First-principles data

Crystal; Symmetry; System; Theory; Remark; Result; observed
ZrMoS4; P-6m2; -; GFN1-xTB (tight binding); doubtful: it relaxed to a cell whose proportions differ from the given one's by over 8%; atomic volume 19 Å³ per atom; -
In2TeS; Fmmm; -1.6% uniaxial strain along [001]; PBE0; -; computed energy gap 0.8 eV; -
P₃Sb; No. 6; -; GGA-PBE; doubtful; mean Fermi velocity ⟨vF⟩ 4.726 10⁵ m/s; -
NbZrF₆; No. 225; -; GGA-PBEsol; doubtful; DOS within ~0.4 eV of EF 0.793 states/eV per atom; -
Ta₂O₅; No. 65; +3% uniaxial strain along [100]; r²SCAN; -; hole eff. mass (directional harmonic avg.) 2.264 m0; -
VNiLiO₄; No. 63; +5.4% shear strain between [010] and [100]; PET-OMat-S (machine-learned potential); -; "E_strained − E_unstrained 4.753 meV per atom; σ_shear 2.582 GPa"; -
rhombohedral BN; -; -; rev-vdW-DF2; -; "unit-cell parameter a 2.511 angstrom; unit-cell edge length c 9.713 angstrom; mass per unit volume 2.332 g/cc; mean nearest-neighbour distance 1.450 angstrom; minimum distance from B to any other atom 1.450 angstrom"; a = 2.504, c = 10 Å (r-BN, 298 K, X-ray structural analysis), density 2.29 g/cm³ (r-BN)
WNa₂O₄; No. 227; at 5 GPa; GGA-PBE; -; "unit-cell parameter a 9.010 angstrom; mass per unit volume 5.337 g/cc; mean nearest-neighbour distance 1.954 angstrom; shortest bond length from Na to its first coordination sphere 2.344 angstrom; maximum first-shell Na–neighbour separation r_max 2.344 angstrom; (V − V0)/V0 -7.586 %"; WNa2O4 (cubic spinel, Fd-3m) at ambient pressure: a = 9.122 Å (ceramic, 300 K, powder XRD)
Ge₉Si₂C₅; No. 6; -; r²SCAN+rVV10; doubtful: it relaxed to a cell whose proportions differ from the given one's by over 8%; atomic volume 16 Å³ per atom; -
ordered Sc₀.₂₅Al₀.₇₅N; No. 8; -; GGA-PBEsol; -; "mass per unit volume 3.329 g/cc; mean nearest-neighbour distance 1.912 angstrom; unit-cell parameter a 11.54 angstrom; b-axis lattice constant 3.209 angstrom; unit-cell edge length c 5.605 angstrom; conventional unit-cell parameter β 119.0 °"; -
Na₆SbBi; No. 187; -; r²SCAN+D3(BJ); doubtful: it includes the strain energy of another functional's geometry; formation energy per atom -0.5 eV atom⁻¹; -
ordered InSe₀.₅S₀.₅; -; two-dimensional crystal, +2% biaxial strain in its plane; GGA-PBEsol; doubtful; ionization energy 6.2 eV; -
wurtzite MgTe; -; -; GGA-PBE; -; atomic volume 34 Å³ per atom; volume 33.00 Å³/atom (diffraction)
MgZnSn2O6; R3; -; GGA-PBEsol; -; atomic volume 11 Å³ per atom; -
GaAl6As6Bi; R3m; -; GGA-PBE; -; DOS within ~0.4 eV of EF 0.052 states/eV per atom; -
YGa3; Pm-3m; -; r²SCAN; -; bulk modulus 73 GPa; -
NiTbMg₄; No. 189; -; GGA-PBE; -; "unit-cell parameter a 10.11 angstrom; unit-cell edge length c 4.335 angstrom"; -
rhombohedral Bi; R-3m; +3% uniaxial strain along [1-100], other dimensions held; PW91; -; "E_strained − E_unstrained 6.664 meV per atom; tension-positive uniaxial stress 1.848 GPa"; -
VCoRbO₄; No. 33; -; PBE+U; -; formation energy per atom -2.1 eV atom⁻¹; -
Se; P3121; -; GGA-PBE; -; computed Eg^dir 0.486 eV; smallest direct gap 1.95 eV (at an unstated temperature)
Cr₂Ag₆GeF₁₈; No. 150; -; PBE+U; -; magnetization M 0.1 μ_B/atom; -
ordered Sr₀.₅Ca₀.₅TiO₃; No. 123; -; DFT-LDA; doubtful; hole eff. mass (directional harmonic avg.) 1.098 m0; -
ordered Si₀.₅Ge₀.₅; No. 164; -; GGA-PBE; -; bulk modulus 74 GPa; -
Hf2SiGe; Pmmm; on the lattice of Ti2SiGe; GGA-PBE; -; "mean nearest-neighbour distance 2.637 angstrom; ⟨d⟩ from the Hf site to its 12 NNs 2.813 angstrom"; -
FePd9; P-6m2; -; PET-OMat-S (machine-learned potential); -; atomic volume 15 Å³ per atom; -
Ga6As3PSb2; P1; -; GGA-PBEsol; doubtful: the gap is so narrow that the bands may be inverted; hole eff. mass (directional harmonic avg.) 0.047 m0; -
SiCO₄; No. 65; -; PBE+D3(BJ); doubtful: it includes the strain energy of another functional's geometry; formation energy per atom -0.9 eV atom⁻¹; -
Al₂FeLa₃O₉; No. 123; -; DFT-LDA; -; computed energy gap 0.0 eV; -
Ni₆SbTe₂; No. 107; +2% biaxial strain in the (110) plane, other dimensions held; GGA-PBEsol; -; DOS within ~0.2 eV of EF 0.736 states/eV per atom; -
Zr; No. 72; -; PET-MAD-S 1.6 (machine-learned potential); doubtful: it relaxed to a cell whose proportions differ from the given one's by over 8%; atomic volume 23 Å³ per atom; Zr (Im-3m): volume 23.72 Å³/atom (diffraction)
ZnY₂Se₄; No. 156; at 1.5 GPa; GGA-PBE; -; atomic volume 32 Å³ per atom; -
CuMnP; No. 62; -; GGA-PBEsol; -; "DOS within ~0.4 eV of EF 0.498 states/eV per atom; spin polarisation near the Fermi level -32.26 %; highest spin moment of any atom 1.212 Bohr magnetons"; -